DFT results

formula, space group, theory, result, expt.
Au₄MnCs, "P6̄m2, no. 187", DFT-r2SCAN, maximum local moment m_max 4.18 Bohr magnetons; net magnetization 0.35 T; magnitude of the spin polarization at the Fermi level 14 %; E(lowest non-FM order) − E(FM) 58 meV per magnetic atom, -
cobalt(II) antimonate, "P4₂/mnm, no. 136", DFT-PBE, maximum local moment m_max 2.49 Bohr magnetons; net magnetization 0.00 T; magnitude of the spin polarization at the Fermi level 0.0 %; E(lowest non-FM order) − E(FM) -10 meV per magnetic atom, "ordered moment = 3.3 μB (for Co, give or take 0.2, extrapolated to 0 K, by neutron diffraction)"
barium monoferrite, "C2, no. 5", r²SCAN+rVV10, maximum local moment m_max 3.47 Bohr magnetons; net magnetization 0.00 T; E(lowest non-FM order) − E(FM) -459 meV per magnetic atom, "BaFe2O4 (gamma, stuffed tridymite, orthorhombic Cmc2_1, Cmc21): ordered moment = 3.74 μB (for Fe, 300 K, neutron powder diffraction)"
Fe2VO5, C2/m, r²SCAN+rVV10, crystal density 3.92 g/cm³; energy above the convex hull of competing phases 82 meV/atom; cohesion energy 5.64 eV/atom; N(EF) 0.61 per eV per atom, -
ZnCo₄La, "P6̄m2, no. 187", DFT-r2SCAN, magnetic moment per atom 0.90 μ_B/atom, -
AlSc₄As, "I4mm, no. 107", DFT-r2SCAN, magnetic moment per atom 0.16 μ_B/atom, -
FeNpB₄, "Pbam, no. 55", DFT-r2SCAN, ΔHf -0.52 eV/atom, -
orthorhombic yttrium monoaluminate, -, "an optimally tuned hybrid (PBE-based, with a spin-orbit correction)", min. direct gap minus Eg (optimally tuned hybrid DFT) 0.00 eV, -
Rh₅GdH₃, "P6̄m2, no. 187", DFT-r2SCAN, bulk modulus K 174 GPa, -
PbPd₂Sc, "Fm3̄m, no. 225", DFT-PBE, crystal density 10.28 g/cm³; energy above the convex hull of competing phases 16 meV/atom; cohesion energy 4.27 eV/atom; N(EF) 0.49 per eV per atom, -
zirconium triselenide, "P2₁/m, no. 11", r²SCAN+D3, ΔHf -1.25 eV/atom, -
AlFe₂B₂ MAB phase, -, "PBEsol+DMFT at 600 K with a fixed double counting, paramagnetic", paramagnetic DMFT band gap 0.0 eV; correlation-induced mass enhancement calculated with DMFT 2.3; Sommerfeld constant per formula unit calculated within DMFT 27.5 mJ/(mol K²); highest DMFT-calculated instantaneous local moment along the quantization axis 1.80 Bohr magnetons; largest long-lived local moment of the paramagnet along a single axis from dynamical mean-field theory 0.8 Bohr magnetons, "band gap = 0 eV (metallic, no gap)"